Simulation summary

Sc2InAlO6 [R3, #146] / PBEsol / bulk modulus K: 190 GPa
β-tin nitride [P63/m, #176] / PET-OMat-S (machine-learned potential) / bulk modulus K: 110 GPa; vs measured: Sn3N4 (Fd-3m): bulk modulus 158 GPa (powder, high-pressure X-ray diffraction in argon)
MnAuNiIn [P-43m, #215] / PET-OMat-S (machine-learned potential) / bulk modulus K: 108 GPa
rock-salt zinc oxide / PBEsol / bulk modulus K: 187 GPa; vs measured: bulk modulus 202.5 GPa (powder, 300 K, high-pressure X-ray diffraction)
Ta5Al2C3 [R-3m] / PET-OMat-S (machine-learned potential) / bulk modulus K: 205 GPa
In3AlAsSb3 [R3m, #160] / PET-OMat-S (machine-learned potential) / bulk modulus K: 51 GPa
LiMg2Hg [Fm-3m, #225] / MACE-MPA-0 (machine-learned potential) / bulk modulus K: 39 GPa
GaAlBi2 [P-4m2, #115] / WC / bulk modulus K: 43 GPa